Simulation summary

beta-Cu2HgI4 (I-42m) | hybrid DFT (HSE06) | lowest Γ-point phonon frequency excluding acoustic modes (imaginary reported as negative): 38.78 cm-1
RhV8 (#139), uniaxial [001] strain of +1.2% | HSEsol | near-Fermi-level density of states (DOS, window half-width ≈ 0.2 eV): 0.743 states/eV per atom | energy relative to the unstrained structure: 1.461 meV/atom | σ (uniaxial, tension positive): 3.469 GPa
AlB2-type MgB2 (#191), +4.5% [1-100]/[11-20] shear strain | hybrid DFT (HSE06) (remark: without LO-TO splitting) | highest phonon wavenumber at q = 0 (without LO–TO splitting): 732 cm-1
Rb2Se (#43) | PBEsol+D3 | computed bandgap: 1.80 eV
SrLaSbS (R3m), on the lattice of SrLaAsS | hybrid DFT (HSE06) | computed smallest valence-to-conduction band gap at the same k-point: 0.851 eV
TaZrTiS6 (#156) | rVV10+SOC | computed bandgap: 0.00 eV
InPd (#198) | hybrid DFT (HSE06) | average volume per atom: 17.9 Å³ per atom
Al2ZnTi (#139) | DFT-PBEsol | Debye temperature (elastic): 522.6 K
Co2TaMg (#123) | DFT (LDA) | net magnetization: 0.03 μ_B/atom
ZnCN2 (#122) | hybrid DFT (HSE06) | average volume per atom: 13.4 Å³ per atom [experimental value: volume = 13.16 Å³/atom (293 K, diffraction)]
Hf2TiS4Se2 (Cm) | N12 | harmonic average of the effective mass of holes over crystal directions: 0.298 mₑ
Cu6ScY (#123), same cell size and shape as YScZn6 | DFT (r2SCAN) | near-Fermi-level density of states (DOS, window half-width ≈ 0.2 eV): 0.609 states/eV per atom
SnCuNi2 (#119) | PET-OMat-S (machine-learned potential) | elastic stiffness constant C44: 51.65 GPa | ν (Hill average): 0.376 | longitudinal wave velocity of the polycrystalline aggregate: 4.603 km/s | speed of sound (shear waves, polycrystal): 2.050 km/s | Debye temperature (elastic): 290.3 K
CaSrBaS3 (#12) | HISS | compression modulus: 53 GPa
LaNiPtGa (R3m) | hybrid DFT (HSE06) (remark: without LO-TO splitting) | highest phonon wavenumber at q = 0 (without LO–TO splitting): 215 cm-1
AlIn5P6 (#146) | hybrid DFT (HSE06) | computed smallest valence-to-conduction band gap at the same k-point: 1.817 eV
BiSbTe2Cl2 (#6) | optB88-vdW | lowest Γ-point phonon frequency excluding acoustic modes (imaginary reported as negative): 51.14 cm-1
GaZr2Sb3 (#115) | DFT (r2SCAN) | unit-cell edge length a: 3.933 Å | unit-cell edge length c: 8.769 Å | crystal density: 7.559 g cm⁻³ | mean NN distance: 2.916 Å | shortest Sb–neighbor distance in the first coordination shell: 2.781 Å | distance from antimony to the furthest atom in its first coordination sphere: 3.447 Å
Pt2Ir3La (#191) | DFT-PBEsol | E_f: -0.46 eV per atom
Mn2Zn2S3Te (#6) | DFT (r2SCAN) | crystal density: 4.444 g cm⁻³ | mean NN distance: 2.379 Å | unit-cell edge length a: 5.950 Å | lattice parameter b: 3.766 Å | unit-cell edge length c: 7.746 Å | angle between the a and c axes of the conventional cell: 91.41 °
B7NP6 (#119) | DFT (r2SCAN) | lowest Γ-point phonon frequency excluding acoustic modes (imaginary reported as negative): -122.4 cm-1
AgMgP (#129) | DFT (r2SCAN) (remark: without LO-TO splitting) | highest phonon wavenumber at q = 0 (without LO–TO splitting): 328 cm-1
Cs3AgBr2 (I4/mmm) | DFT-PBEsol | elastic stiffness constant C13: 2.86 GPa | elastic stiffness constant C33: 25.02 GPa | elastic stiffness constant C44: 2.53 GPa | ν (Hill average): 0.300 | longitudinal wave velocity of the polycrystalline aggregate: 2.073 km/s | speed of sound (shear waves, polycrystal): 1.108 km/s
YBaB2O6 (#148), same cell size and shape as BaScB2O6 | DFT (r2SCAN) | near-Fermi-level density of states (DOS, window half-width ≈ 0.2 eV): 0.798 states/eV per atom
Cu2CdTiS4 (I-42m), -0.5% uniaxial strain along [100] | DFT-PBEsol | energy relative to the unstrained structure: 0.054 meV/atom | σ (uniaxial, tension positive): -0.177 GPa
Zn2MgSeTe2 (#156) | DFT-PBEsol | compression modulus: 47 GPa
WP2 (Cmc21), +2.25% shear strain between [010] and [100] | rVV10 | near-Fermi-level density of states (DOS, window half-width ≈ 0.2 eV): 0.182 states/eV per atom
PbSiS2Se2 (C2) | PET-OMat-S (machine-learned potential) (remark: without LO-TO splitting) | highest phonon wavenumber at q = 0 (without LO–TO splitting): 512 cm-1
rutile SnO2 (#136), (110) in-plane biaxial strain of -3% | DFT-PBEsol | average volume per atom: 11.6 Å³ per atom [experimental value: unstrained SnO2 (P42/mnm): volume = 11.92 Å³/atom (diffraction)]
Sn7S5SeTe (#160), same cell size and shape as Pb7S5SeTe | MACE-MPA-0 (machine-learned potential) (remark: without LO-TO splitting) | highest phonon wavenumber at q = 0 (without LO–TO splitting): 226 cm-1
ordered In0.4Ga0.6Sb (#160) | PET-OMAD-S (machine-learned potential) (remark: without LO-TO splitting) | highest phonon wavenumber at q = 0 (without LO–TO splitting): 209 cm-1
Be2CdS2Se (#44), uniaxial [100] strain of -0.8% | DFT (r2SCAN) | unit-cell edge length a: 3.620 Å | lattice parameter b: 11.31 Å | unit-cell edge length c: 5.341 Å | crystal density: 4.154 g cm⁻³ | mean NN distance: 2.202 Å | shortest Se–neighbor distance in the first coordination shell: 2.240 Å